First-principles data

Within r²SCAN, CaSrPBr [R3m, no. 160] is found to have a heat of formation of -1.8 eV/atom.
Within HSEsol, RuCu₃Al₆ [P3m1, no. 156] is found to have a cell volume per atom of 15 Å³/atom.
Within LDA, PtN₂ [Pa3̄, no. 205] (-1.6% isotropic strain within the (001) plane) (remark: doubtful) is found to have a m_h* (harmonic average over directions) of 0.268 mₑ.
Within GGA-PBEsol, stannite Cu2ZnGeS4 [I-42m] is found to have a cell volume per atom of 18 Å³/atom.
Nb₃VCo₂Si₄ [C2, no. 5] was studied in GGA-PBEsol, where its cell volume per atom equals 14 Å³/atom.
C₅H₄Br₂OS₂ [C2/c, no. 15] was studied in HSE06+D3(BJ), where its computed band gap equals 3.7 eV.
Within r²SCAN, Cr3FeCo4 [P2/m] (remark: doubtful: a missing or small moment may come from starting with too little spin, or none) is found to have a heat of formation of 0.4 eV/atom.
Within GGA-PBEsol, Na₃PTe₄ [Pmn2₁, no. 31] is found to have a m_h* (harmonic average over directions) of 0.608 mₑ.
Within PET-OMat-S (machine-learned potential), Pt₄GeTe₅ [R3̄m, no. 166] (+2.4% isotropic strain within the (112̄0) plane) is found to have a cell volume per atom of 23 Å³/atom.
ordered MgSb₀.₅As₁.₅ [Cmc2₁, no. 36] was studied in GGA-PBEsol, where its m_h* (harmonic average over directions) equals 0.272 mₑ, its Hill shear modulus equals 15.85 GPa, its VRH-averaged elastic modulus E equals 42.77 GPa, its Hill-averaged Poisson ratio equals 0.349 and its longitudinal wave velocity of the polycrystalline aggregate equals 4.145 km s⁻¹.
Within HSE, Ti₂NiAl₃ [R3̄m, no. 166] is found to have a lowest optical-branch frequency at the BZ center (negative for an imaginary mode) of 119.0 1/cm.
Mn3P [I-4] was studied in r²SCAN (remark: doubtful), where its cell volume per atom equals 13 Å³/atom. Experimentally, it has a volume of 12.13 Å³/atom (diffraction).